When tetragonal MoIrPt (I4mm, no. 107) is calculated with PBEsol (remark: without LO-TO splitting), the highest zone-center phonon is 241 cm-1.
When CuAu-ordered AgInS₂ is calculated with BEEF-vdW (remark: without LO-TO splitting), the highest zone-center phonon is 269 cm-1.
When monoclinic KLiCdS₂ (P2/c, no. 13) is calculated with r²SCAN (remark: without LO-TO splitting), the highest zone-center phonon is 639 cm-1.
When Ta10MoW (C2/m) (+1.5% biaxial strain in the (001) plane, other dimensions held) is calculated with PET-MAD-S 1.6 (machine-learned potential) (remark: without LO-TO splitting), the highest zone-center phonon is 180 cm-1.
We ran PBEsol on hexagonal MgCuP (P6₃mc, no. 186) (remark: without LO-TO splitting) and found that its highest zone-center phonon is 323 cm-1.
When hexagonal Sr₃BPO₃ (P6₃/mmc, no. 194) is calculated with r²SCAN (remark: without LO-TO splitting), the highest zone-center phonon is 1255 cm-1.
We ran HSE06 on monoclinic MgBi₂F₈ (C2/m, no. 12) (remark: without LO-TO splitting) and found that its highest zone-center phonon is 525 cm-1.
We ran r2SCAN+rVV10 on monoclinic W₃Te₅Se (Cm, no. 8) (remark: without LO-TO splitting) and found that its highest zone-center phonon is 261 cm-1.
We ran MACE-MPA-0 (machine-learned potential) on orthorhombic SiSe₂ (Fdd2, no. 43) (lattice parameters set to GeSe₂ values) (remark: without LO-TO splitting) and found that its highest zone-center phonon is 404 cm-1. As measured, unstrained SiSe2 (bulk chain structure of edge-sharing tetrahedra, Ibam) has a highest zone-centre phonon of 515 cm⁻¹ (Raman).
When omega-Nb (P6/mmm, no. 191) is calculated with r²SCAN (remark: without LO-TO splitting), the highest zone-center phonon is 198 cm-1.
We ran r²SCAN on monoclinic LiHF (C2/m, no. 12) (remark: without LO-TO splitting) and found that its highest zone-center phonon is 4402 cm-1.
We ran PET-OMat-S (machine-learned potential) on chalcopyrite CuAlTe₂ (under biaxial strain of -1.6% in the (001) plane) (remark: without LO-TO splitting) and found that its highest zone-center phonon is 316 cm-1.